{"compound": "AlB2-type NbB2", "space_group": "P6/mmm", "method": "PBEsol", "formation energy [eV/atom]": -0.79, "expt.": "formation enthalpy -251.2 kJ/mol (298 K)"}
{"compound": "CTiZr", "space_group": "R3m", "method": "LDA", "formation energy [eV/atom]": -0.65}
{"compound": "BaSb2Sn2", "space_group": "P-3m1", "method": "PET-MAD-S 1.6 (machine-learned potential)", "formation energy [eV/atom]": -0.43}
{"compound": "ordered Mg0.5Zn0.5O", "space_group": "R3m", "method": "PBEsol", "formation energy [eV/atom]": -2.09}
{"compound": "BeSiZr", "space_group": "P63/mmc", "method": "PBEsol", "formation energy [eV/atom]": -0.80}
{"compound": "tetragonal PbTiO3", "space_group": "P4mm", "method": "MACE-MPA-0 (machine-learned potential)", "remark": "doubtful: it relaxed to a cell whose proportions differ from the given one's by over 8%", "formation energy [eV/atom]": -2.48, "expt.": "formation enthalpy -1194 kJ/mol, or -2.476 eV/atom (298 K, Kubaschewski's thermochemical tables)"}
{"compound": "NiPtSi4", "space_group": "R-3m", "method": "PBEsol", "formation energy [eV/atom]": -0.45}
{"compound": "LaPS4", "space_group": "I-4", "method": "PET-OMat-S+D3(BJ) (machine-learned potential)", "formation energy [eV/atom]": -1.17}
{"compound": "CNbTa", "space_group": "P3m1", "method": "r²SCAN", "formation energy [eV/atom]": -0.68}
{"compound": "N2NaTa", "space_group": "R-3m", "method": "SevenNet-l3i5 (machine-learned potential)", "formation energy [eV/atom]": -0.95}
{"compound": "zinc-blende CdS", "space_group": "F-43m", "method": "MACE-MPA-0+D3(BJ) (machine-learned potential)", "formation energy [eV/atom]": -0.68, "expt.": "formation enthalpy -148 kJ/mol (give or take 0.022, at 298 K, by oxide melt solution calorimetry)"}
{"compound": "CNNbZr", "space_group": "P3m1", "method": "PET-MAD-S 1.6 (machine-learned potential)", "formation energy [eV/atom]": -1.24}
{"compound": "C2TaTiV", "space_group": "R3m", "method": "PBE", "formation energy [eV/atom]": -0.62}
{"compound": "N4Ta3V", "space_group": "P-6m2", "method": "PBEsol", "formation energy [eV/atom]": -1.30}
{"compound": "C2HfNb", "space_group": "I41/amd", "method": "LDA", "formation energy [eV/atom]": -0.85}
{"compound": "InN3Sc2", "space_group": "P3m1", "method": "PET-OMAD-S (machine-learned potential)", "formation energy [eV/atom]": -1.16}
{"compound": "ordered Ta0.5Nb0.5C", "space_group": "P4/mmm", "method": "PBEsol", "formation energy [eV/atom]": -0.66}
{"compound": "GePbSeTe", "space_group": "R3m", "method": "PET-OMAD-S (machine-learned potential)", "formation energy [eV/atom]": -0.29}
{"compound": "B2Ir3La", "space_group": "P6/mmm", "method": "PBEsol", "formation energy [eV/atom]": -0.65}
{"compound": "NbCu", "space_group": "P63/mmc", "method": "vdW-DF2", "formation energy [eV/atom]": 0.57}
{"compound": "AuGeY", "space_group": "P63mc", "method": "r²SCAN", "formation energy [eV/atom]": -0.93}
{"compound": "CaGe2", "space_group": "I4/mmm", "method": "MACE-MPA-0 (machine-learned potential)", "formation energy [eV/atom]": -0.20}
{"compound": "HfPtSi", "space_group": "F-43m", "method": "PBEsol", "formation energy [eV/atom]": -1.04}
{"compound": "CMoZr", "space_group": "I41md", "method": "PET-OMat-S (machine-learned potential)", "formation energy [eV/atom]": -0.31}